With rev-vdW-DF2, we obtain for L21 Ni2HfGa an atomic volume of 13.8 Å³ per atom. As measured, it has a volume of 13.81 Å³/atom (diffraction). Calculations on α-BaZn2As2 with DFT-LDA yield an E_form of -0.71 eV/atom. With r2SCAN+U, we obtain for nickel niobate (NiNb2O6) in No. 60 a total magnetic moment per atom of 0.22 Bohr magnetons per atom. Calculations on Pd(IO3)2 in Pbca with AM05 yield a cell length a of 6.394 Å, a lattice parameter b of 6.452 Å and a c-axis lattice parameter of 14.321 Å. As measured, it has a = 5.839, b = 6.037, c = 15.071 Å (293 K, diffraction, on the paper's own axes).